Computed values

## rhombohedral Ba3La3LuO9 [R3]
SevenNet-l3i5 (machine-learned potential) results
mean atomic volume: 19 Å³ per atom

## antifluorite Rb2O [Fm-3m], at a pressure of 2 GPa
SCAN results
mean atomic volume: 24 Å³ per atom
experimental value: Rb2O (Fm-3m) at ambient pressure: volume 25.52 Å³/atom (diffraction)

## orthorhombic BeSe2 [Pnnm], at a pressure of 6 GPa
r2SCAN-L results
mean atomic volume: 17 Å³ per atom

## rhombohedral Pd3Cu2In2 [R-3m], under biaxial strain of -0.5% in the (0001) plane
HSEsol results
mean atomic volume: 15 Å³ per atom

## monoclinic Li7Mg5Ni4Ag2 [Cm], under biaxial strain of +1% in the (001) plane
r2SCAN results
mean atomic volume: 15 Å³ per atom

## tetragonal BeCN2 [I-42d], under biaxial strain of +0.75% in the (001) plane
PET-MAD-S 1.6 (machine-learned potential) results
mean atomic volume: 10 Å³ per atom

## rhombohedral Rh4CoSi2 [R-3m]
PBEsol results
mean atomic volume: 13 Å³ per atom

## BaSrZn6In [P-3m1], P-3m1 order with 100% unlike pairs
PBEsol results
mean atomic volume: 21 Å³ per atom